GaNbO4 in I41md
functional: GGA-PBEsol
volume: 10.9 Å³/atom
lab value: GaNbO4 (C2): volume 12.59 Å³/atom (diffraction)

SbVO4 in P21/c
functional: SevenNet-0 (machine-learned potential)
remark: not the ground state
volume: 11.5 Å³/atom

LaCu2Au in Cmcm
functional: BEEF-vdW
volume: 21.1 Å³/atom

PtAg8 in I4/mmm
functional: r²SCAN
volume: 17.0 Å³/atom

RbKBa4Bi2O10 in C2/m
functional: GGA-PBEsol
volume: 18.6 Å³/atom

In3Ga3P4Sb2 in Cm
functional: r²SCAN
volume: 25.6 Å³/atom

Ag3Sb in Pmmn
functional: r²SCAN
volume: 19.4 Å³/atom
lab value: volume 19.03 Å³/atom (diffraction)

RbLiCdSe2 in I-4m2
functional: HSE
volume: 27.5 Å³/atom